{"formula": "W3Hf3Sb2", "sg": "R32", "xc": "PBEsol", "formation energy per atom [eV atom⁻¹]": 0.0}
{"formula": "BaY2Zr", "sg": "P-6m2", "xc": "r2SCAN", "remark": "doubtful: it includes the strain energy of another functional's geometry", "formation energy per atom [eV atom⁻¹]": 0.3}
{"formula": "CoLa2SiO6", "sg": "P4/mmm", "xc": "WC", "remark": "doubtful: it includes the strain energy of another functional's geometry", "formation energy per atom [eV atom⁻¹]": -2.8}
{"formula": "SnPbSe2", "sg": "R-3m", "xc": "LDA", "remark": "doubtful: it includes the strain energy of another functional's geometry", "formation energy per atom [eV atom⁻¹]": -0.4}
{"formula": "NbAg3", "sg": "Pm-3m", "xc": "LDA", "formation energy per atom [eV atom⁻¹]": 0.6}
{"formula": "HgPb4S4Se", "sg": "Cm", "xc": "PBEsol", "formation energy per atom [eV atom⁻¹]": -0.4}
{"formula": "ilmenite-type SnMnO3", "sg": "R-3", "xc": "TPSS", "remark": "doubtful: it includes the strain energy of another functional's geometry", "formation energy per atom [eV atom⁻¹]": -1.6}
{"formula": "GaScLa2O6", "sg": "P4/mmm", "xc": "PBE", "formation energy per atom [eV atom⁻¹]": -3.0}
{"formula": "Al2GaInO6", "sg": "R3", "xc": "SCAN", "remark": "doubtful: it includes the strain energy of another functional's geometry", "formation energy per atom [eV atom⁻¹]": -2.6}
{"formula": "BiSb", "sg": "F-43m", "xc": "LDA", "formation energy per atom [eV atom⁻¹]": 0.3}
{"formula": "AlCu2Ir", "sg": "R3m", "xc": "LDA", "remark": "doubtful: it includes the strain energy of another functional's geometry", "formation energy per atom [eV atom⁻¹]": -0.2}
{"formula": "Cr3SnO7", "sg": "P21/m", "xc": "PBE+U", "formation energy per atom [eV atom⁻¹]": -2.0}
{"formula": "SnSi3Ge4", "sg": "Cm", "xc": "PBE+rVV10L", "remark": "doubtful: it includes the strain energy of another functional's geometry", "formation energy per atom [eV atom⁻¹]": 0.1}
{"formula": "SiC", "sg": "Pmma", "xc": "PBE", "formation energy per atom [eV atom⁻¹]": 0.5, "measured": "SiC (cubic, beta, F-43m): formation enthalpy = -65.3 kJ/mol, or -0.338 eV/atom (298.15 K)"}
{"formula": "NbTaP2", "sg": "P4/mmm", "xc": "LDA", "formation energy per atom [eV atom⁻¹]": -0.6}
{"formula": "Na2Al2SiPb", "sg": "P4mm", "xc": "PET-OMat-S (machine-learned potential)", "formation energy per atom [eV atom⁻¹]": -0.1}
{"formula": "LiInS", "sg": "Pma2", "xc": "PET-MAD-S 1.6 (machine-learned potential)", "remark": "doubtful: it includes the strain energy of another functional's geometry", "formation energy per atom [eV atom⁻¹]": -0.8}
{"formula": "Al4GaBN6", "sg": "Cm", "xc": "PBE", "formation energy per atom [eV atom⁻¹]": -1.1}
{"formula": "Hf3CN2", "sg": "P-3m1", "xc": "PW91", "remark": "doubtful: it includes the strain energy of another functional's geometry", "formation energy per atom [eV atom⁻¹]": -1.7}
{"formula": "PtGe", "sg": "P63/mmc", "xc": "vdW-DF-cx", "formation energy per atom [eV atom⁻¹]": -0.4, "measured": "PtGe (Pnma): formation enthalpy = -90.79 kJ/mol (direct synthesis calorimetry)"}
{"formula": "HgCdSSe", "sg": "Pmm2", "xc": "MACE-MPA-0 (machine-learned potential)", "formation energy per atom [eV atom⁻¹]": -0.4}
{"formula": "InSc2YN4", "sg": "R-3m", "xc": "MACE-MPA-0 (machine-learned potential)", "formation energy per atom [eV atom⁻¹]": -1.3}
{"formula": "MoRu2HfO8", "sg": "P2/m", "xc": "PBEsol", "formation energy per atom [eV atom⁻¹]": -1.9}
{"formula": "SrB12Si", "sg": "P4/mmm", "xc": "SevenNet-l3i5 (machine-learned potential)", "formation energy per atom [eV atom⁻¹]": 0.0}
{"formula": "TiZrO4", "sg": "P-4m2", "xc": "WC", "remark": "doubtful: it includes the strain energy of another functional's geometry", "formation energy per atom [eV atom⁻¹]": -3.2, "measured": "TiZrO4 (alloy, Pbcn): formation enthalpy = -2024 kJ/mol (298 K, oxide-melt solution calorimetry)"}
{"formula": "V2RbO5", "sg": "Pmmn", "xc": "r2SCAN+rVV10", "remark": "doubtful: it includes the strain energy of another functional's geometry", "formation energy per atom [eV atom⁻¹]": -2.6}
{"formula": "AlScIn4As5N", "sg": "P3m1", "xc": "PET-OMat-S (machine-learned potential)", "formation energy per atom [eV atom⁻¹]": -0.3}
{"formula": "TlZr2C MAX phase", "xc": "r2SCAN", "formation energy per atom [eV atom⁻¹]": -0.8}
{"formula": "PbMgS2", "sg": "P-6m2", "xc": "vdW-DF-C09", "remark": "doubtful: it includes the strain energy of another functional's geometry", "formation energy per atom [eV atom⁻¹]": -0.8}
{"formula": "NiPt2IrSi4", "sg": "Pm", "xc": "PET-OMat-S (machine-learned potential)", "formation energy per atom [eV atom⁻¹]": -0.6}
{"formula": "In3CdCoPr", "sg": "Cmcm", "xc": "PBE", "formation energy per atom [eV atom⁻¹]": -0.3}
{"formula": "CdBe3O4", "sg": "Amm2", "xc": "PBEsol", "remark": "doubtful: it includes the strain energy of another functional's geometry", "formation energy per atom [eV atom⁻¹]": -2.1}